First-principles data

Within PW91, SrY2SnO6 (space group R32) (remark: doubtful) is found to have a directional harmonic mean hole mass ⟨1/mh*⟩⁻¹ of 2.435 m₀.

In experiments on SnO2 (P42/mnm), the band gap is 3.6 eV (n-type). Within HSE06, rutile tin(IV) oxide is found to have a computed minimum direct energy gap of 2.432 eV.

Within LDA, AuPt3 (space group Pm-3m, no. 221) is found to have an electronic density of states near the Fermi level (within about 0.2 eV) of 0.986 states/eV per atom and an average vF of 4.228 10⁵ m/s.

Within LDA, SnPb2S2Te (space group Immm, no. 71) (ε_biax = -1.5% in the (001) plane) is found to have a volume per atom of 26 Å^3/atom.

ZrTiSrBaO6 (space group Pmmm, no. 47) (in the BaSrHfZrO6 lattice) was studied in PBE, where its computed band gap equals 2.1 eV.

Within HSE06, PaYBa2O6 (space group Fm-3m, no. 225) (under 5 GPa pressure) is found to have a computed band gap of 5.5 eV.

Within PET-OMat-S (machine-learned potential), Pd3Ni4Ge4Si (space group I4mm) is found to have a volume per atom of 14 Å^3/atom.

Experimentally, unstrained WB2 (P63/mmc) has a volume of 8.91 Å³/atom (diffraction). Within PBE, hP12-WB2 (space group P63/mmc) (-0.5% biaxial strain in the (10-10) plane) is found to have a volume per atom of 9 Å^3/atom.

α-lithium aluminium oxide (ε_biax = -1% in the (0001) plane) was studied in PBEsol, where its computed minimum direct energy gap equals 6.392 eV.

A 2D slab of ordered TiS0.5Se1.5 (in the Sn2SSe3 lattice) was studied in HSE06, where its computed band gap equals 1.5 eV.

Within EAM (force field), AgCo3Ti2 (space group R-3m, no. 166) (remark: without LO-TO splitting) is found to have a maximum zone-center phonon frequency (no LO-TO splitting) of 374 cm⁻¹.

Within PBE0, Al3Y2BN6 (space group Cm, no. 8) is found to have a computed minimum direct energy gap of 4.168 eV.

In the lab, unstrained SiO2 (quartz, P3121) shows a = 4.903, c = 5.393 Å. In the lab, unstrained SiO2 (α-quartz (low quartz), P3121) shows a density of 2.65 g/cm³. Within PBEsol, alpha-quartz silicon(IV) oxide (space group P3221, no. 154) (ε_biax = -1.2% in the (0001) plane) is found to have a unit cell dimension a of 4.899 Å, a length of lattice vector c of 5.464 Å, a density of 2.635 g/cc, an average nearest-neighbor distance of 1.620 Å, a shortest Si nearest-neighbour distance of 1.620 Å and a distance from Si to its farthest first-shell neighbor of 1.625 Å.

Within MACE-MPA-0 (machine-learned potential), GaInAg2O4 (space group P2/m, no. 10) is found to have a G_VRH of 40.94 GPa, a modulus of elasticity (Hill average) of 109.5 GPa, a VRH Poisson's ratio of 0.338, a longitudinal sound velocity vl (polycrystalline) of 4.920 km/s, a transverse acoustic velocity vT in polycrystalline form of 2.434 km/s and a θD^el of 337.9 K.

Within MACE-MPA-0 (machine-learned potential), Al2BiLa3O9 (space group P4/mmm, no. 123) (remark: without LO-TO splitting) is found to have a maximum zone-center phonon frequency (no LO-TO splitting) of 802 cm⁻¹.

Ni11Fe4Mn (space group Cm, no. 8) (ε_biax = +2.4% in the (010) plane) was studied in MEAM (force field), where its strain-induced change in total energy equals 8.843 meV/atom and its mean biaxial stress (tension positive) equals 5.058 GPa.